Computed values

formula & symmetry & functional & remark & heat of formation [eV/atom] & experiment \\
\hline
Yb5Si3 & P63/mcm & PBEsol & - & -0.53 & formation enthalpy -0.5006 eV/atom (298 K, Knudsen effusion mass spectrometry and weight loss) \\
rhombohedral Ti3VC3N & #160 & PET-OMAD-S (machine-learned potential) & - & -1.13 & - \\
tetragonal In3PdSc4 & #123 & WC & - & -0.61 & - \\
α-V2O5 & Pmmn & PBEsol & doubtful: it includes the strain energy of another functional's geometry & -2.30 & formation enthalpy -373 kcal/mol (298 K) \\
trigonal Zn2LaSrSi2 & #164 & r2SCAN & - & -0.62 & - \\
monoclinic Cu6NiSc2 & #12 & PBEsol & - & -0.17 & - \\
IrRh2Co2Ni3 & Fmmm & r2SCAN & - & 0.00 & - \\
K3Ag3As2 & R-3m & PET-OMat-S (machine-learned potential) & - & -0.36 & - \\
tetragonal Mn2VNb & #123 & HSE06 & doubtful: it includes the strain energy of another functional's geometry & 0.53 & - \\
Pt2OCl2 & I41/amd & HSE06 & - & -0.48 & - \\
Pb4Sn4Se5STe2 & Fmm2 & PET-OMat-S (machine-learned potential) & - & -0.45 & - \\
rhombohedral Bi2AsSe & #166 & SOGGA & doubtful: it includes the strain energy of another functional's geometry & -0.11 & - \\
monoclinic ZnLi5Cu8 & #12 & WC & doubtful: it includes the strain energy of another functional's geometry & -0.01 & - \\
tetragonal Co2SrPAs & #107 & MACE-MPA-0 (machine-learned potential) & - & -0.74 & - \\
orthorhombic Hf2MgO5 & #63 & r2SCAN & - & -3.67 & - \\
rhombohedral RbBiF6 (rubidium hexafluorobismuthate) & #148 & LDA & doubtful: it includes the strain energy of another functional's geometry & -2.40 & - \\
tetragonal Cd4MgSe5 & #82 & PBEsol & - & -0.70 & - \\
orthorhombic RbCs3F8 & #71 & HSE06 & - & -1.52 & - \\
monoclinic Al5Cu4Co & #12 & MS0 & doubtful: it includes the strain energy of another functional's geometry & -0.32 & - \\
tetragonal Ag3LiSr4Te4F4 & #121 & HSE06 & - & -2.20 & - \\
hexagonal PtSc6SeS & #174 & LDA & - & -1.11 & - \\
trigonal ZrSc2N3 & #164 & r2SCAN+SOC & doubtful: it includes the strain energy of another functional's geometry & -2.15 & - \\
tetragonal Y2Ba2Ge2O & #139 & SevenNet-0 (machine-learned potential) & - & -1.41 & - \\
In6Ga4As3P3Sb4 & C222 & PET-OMat-S (machine-learned potential) & - & -0.17 & - \\
rhombohedral InSbTe2 & #166 & r2SCAN & - & -0.20 & - \\
monoclinic Zn2CdMg3Te6 & #8 & r2SCAN+D3(BJ) & - & -0.77 & - \\
TiNb3Ni4 & I4mm & r2SCAN & - & -0.21 & - \\
Cs2CaCd2S4 & C2/m & r2SCAN+D3(BJ) & - & -1.47 & - \\
orthorhombic V2TiC2 & #71 & r2SCAN & - & -0.78 & - \\
monoclinic Ga4Ir2Sr3 & #12 & r2SCAN & - & -0.55 & - \\
triclinic ScSeS & #2 & SevenNet-0 (machine-learned potential) & - & -1.50 & - \\
orthorhombic Ga5NiCoLa & #44 & r2SCAN & - & -0.50 & - \\